B2 RhAl (Pm-3m) / PBE / compression modulus 196 GPa
trigonal GaScYN3 (P3m1, #156) / revPBE / hole effective mass (harmonic mean over directions) 0.650 m₀
GeBi2Se2Te2, sheet / optB88-vdW (remark: doubtful) / VBM depth below vacuum 4.66 eV
Ga5AlN4P2 (Cm), -1% biaxial strain in the (001) plane / PBE / a 12.61 angstrom / b-axis length 3.388 angstrom / cell length c 8.226 angstrom / ρ_calc 4.852 g/cc / ⟨dNN⟩ 2.025 angstrom / minimum distance from Ga to its nearest neighbors 1.949 angstrom
Y2InN3 (P-3m1) / PET-MAD-S 1.6 (machine-learned potential) / elastic modulus C44 73.17 GPa / polycrystalline Poisson's ratio ν (Hill average) 0.279 / longitudinal wave speed cL in a polycrystal 6.595 km s⁻¹ / transverse wave speed cT in a polycrystalline solid 3.652 km s⁻¹ / θD from elastic constants 503.5 K
MoPb2 (P6222) / r2SCAN / compression modulus 99 GPa
trigonal YTiO3 (P3m1, #156), under 5 GPa pressure / PET-OMat-S (machine-learned potential) / atomic volume 11.6 A^3/atom; vs measured: YTiO3 (Pnma) at ambient pressure: volume = 11.47 Å³/atom (127 K, diffraction)
cubic strontium hafnate (Pm-3m, #221) / r2SCAN / compression modulus 180 GPa
Cu2SiO3 (Cmc21) / SevenNet-l3i5 (machine-learned potential) (remark: without LO-TO splitting) / highest phonon wavenumber at q = 0 (without LO–TO splitting) 1021 cm^-1
orthorhombic Nb2Pd3Te8 (Pbam, #55) / r2SCAN / atomic volume 28.2 A^3/atom
B2 TiAu (Pm-3m) / PBE / atomic volume 17.6 A^3/atom; vs measured: volume = 17.23 Å³/atom (diffraction)
tetragonal VIrSr2O6 (I4/m, #87) / revTPSS (remark: doubtful: the gap is so narrow that the bands may be inverted) / electron band mass 0.56 m₀
orthorhombic Al3In3P5As (Pmm2, #25) / PBE / electron band mass 0.13 m₀
tetragonal Fe2Cr2C (P4/mmm, #123) / MACE-MPA-0 (machine-learned potential) / E_form 0.12 eV per atom
AgIn (P4/mmm), +3% biaxial strain in the (110) plane / r2SCAN / calculated band gap Eg 0.00 eV
monoclinic VMgAsO6 (Cm, #8), +1.5% axial strain along [001] at fixed cross-section / PBEsol / electron band mass 2.83 m₀
InAl3O6 (Cm) / HSE06@PBE / calculated minimum direct energy gap 5.032 eV
WSeTe, sheet / PBE / ⟨dNN⟩ 2.620 angstrom / out-of-plane distance between the outermost atoms 3.499 angstrom / a 3.438 angstrom / W-site bond length averaged over the 6 nearest neighbours 2.647 angstrom
ordered W0.5Mo0.5Se2, sheet, in-plane strain: +1.6%, biaxial / PBE / E_vac − E_CBM 3.95 eV
TaSbO5 (I4mm) / PBEsol / electron band mass 0.93 m₀
tetragonal Mn2GdGe2 (I4/mmm, #139) / LDA (VWN) / calculated band gap Eg 0.00 eV
orthorhombic In8SeSTe6 (Cmm2, #35), under 3 GPa pressure / PBE / atomic volume 28.6 A^3/atom
Cu6FeGeS8 (F-43m), -2.4% biaxial strain in the (001) plane / PBE / D(E) averaged from about 0.4 eV below to about 0.4 eV above EF 0.507 states/eV per atom / spin polarization ratio near the Fermi energy 7.87 % / largest on-site spin moment 2.539 μ_B
rhombohedral Ni3Co3Fe2 (R-3m, #166) / EAM (force field) / compression modulus 152 GPa